Within DFT-PBEsol, LaAuS2 [Pnnm] is found to have a volume of 24.5 Å³ per atom. NaHTe [P2_1/m] was studied in AM05, where its volume equals 24.1 Å³ per atom. Within DFT (LDA), Cs3LiBr4 [Pm-3m] is found to have a volume of 40.1 Å³ per atom. Within r2SCAN+D4, AsSeCl [P3m1] (+3% biaxial strain in the (0001) plane) is found to have a volume of 25.0 Å³ per atom. Hg2InAlI4 [P1] (+2.25% biaxial strain in the (001) plane) was studied in DFT-PBEsol, where its volume equals 38.0 Å³ per atom. Within SevenNet-0+D3(BJ) (machine-learned potential), B3 beryllium sulfide ((110) plane strained biaxially by +1.5%) is found to have a volume of 14.3 Å³ per atom. Within DFT-HSE06, Ga2TaAsO8 [Cmmm] (-1.2% biaxial strain in the (010) plane) is found to have a volume of 10.0 Å³ per atom. ZrTi2GeO8 [I-4] was studied in DFT-HSE06, where its volume equals 9.9 Å³ per atom. ordered Al0.75In0.25P0.25As0.25Sb0.5 [Amm2] was studied in DFT-HSE06, where its volume equals 26.6 Å³ per atom. Measurements on unstrained GdScO3 (Pnma) find a volume of 12.47 Å³/atom (diffraction). Within DFT-HSE06, gadolinium scandate [Pnma] (+2% uniaxial deformation along [100]) is found to have a volume of 12.6 Å³ per atom. Te2As2Se [C2/m] was studied in rVV10, where its volume equals 27.9 Å³ per atom. Within DFT (LDA), MgScIrGe [F-43m] is found to have a volume of 15.3 Å³ per atom.